At the DFT (r2SCAN) level, alpha-Ga2O3 shows a mean atomic volume of 9.7 Å³ per atom. Measurements on Ga2O3 (C2/m) find a volume of 10.44 Å³/atom (273 K, diffraction).
According to DFT (PBEsol), monoclinic K2MoO4 [No. 12] has a mean atomic volume of 18.0 Å³ per atom. As measured, K2MoO4 (C2/m) has a volume of 18.21 Å³/atom (diffraction).
At the DFT (PBEsol) level, MnP-type NiSi [Pnma] shows a mean atomic volume of 11.8 Å³ per atom. Experimentally, NiSi (Pnma) has a volume of 12.09 Å³/atom (diffraction).
At the DFT (PBE) level, monoclinic CaLaCu4Ge4 [No. 12] shows a mean atomic volume of 18.1 Å³ per atom.